Simulation summary

(0001)-oriented trigonal Rh$_{3}$Si$_{2}$ surface (space group P$\bar{3}$m1, trigonal), 5.0 Å film / revPBE / work function 4.18 eV
tetragonal AgLi$_{2}$NaS$_{2}$ (space group P$\bar{4}$m2, tetragonal) / PBE+D3 / volume 18.1 Å³/atom
orthorhombic LiNOSi (space group Pca2$_{1}$, orthorhombic), Mn-on-Li substitution, 1 in 8 / r2SCAN / net spin moment of the cell 4 μB / largest spin moment on one atom 3.942 μB
cubic Ag$_{2}$CdMg (space group Fm$\bar{3}$m, cubic), neutral Mg-on-Cd antisite defect, 32-atom cell / PBEsol / mean outward shift of the defect site's first shell of neighbours -0.033 Å / largest shift of a host atom 0.033 Å
(11$\bar{2}$0)-oriented hexagonal aluminum monoxycarbide surface (space group P$\bar{6}$m2, hexagonal), 6.9 Å film / r²SCAN+rVV10 (remark: doubtful: it includes the strain energy of another functional's geometry) / surface energy 1.54 J/m2
alpha-PbO (space group P4/nmm) / LDA / bulk modulus 38 GPa; vs lab value: bulk modulus 23.1 GPa (powder, high-pressure X-ray diffraction)
tetragonal HfN$_{4}$Ti$_{2}$Zr (space group I$\bar{4}$m2, tetragonal), Bi-on-Ti substitution (site 2 of 2), 1 in 8 / r2SCAN (remark: doubtful: it includes the strain energy of another functional's geometry) / substitution energy 8.04 eV
orthorhombic Hf$_{3}$O$_{8}$Zr (space group Pmm2, orthorhombic), Sc-on-Hf substitution (site 2 of 2), 1 in 6 / SevenNet-0 (machine-learned potential) / substitution energy 2.39 eV
Si4CGe3 (space group Amm2), neutral Ge vacancy (site 2 of 2), 32-atom cell, from the pure elements / BLYP (remark: doubtful: it includes the strain energy of another functional's geometry) / defect formation energy -0.26 eV
ZrSiN2O (space group Cc) / HSE06 / calculated band gap 4.64 eV
rutile HfO2 (space group P42/mnm), (001) surface, 6.4 Å film / r2SCAN / surface energy 1.77 J/m2
tetragonal tungsten disilicide (space group I4/mmm, tetragonal) / PET-OMAD-S (machine-learned potential) / energy of formation -0.44 eV/atom; vs lab value: formation enthalpy -94.1 kJ/mol (298 K)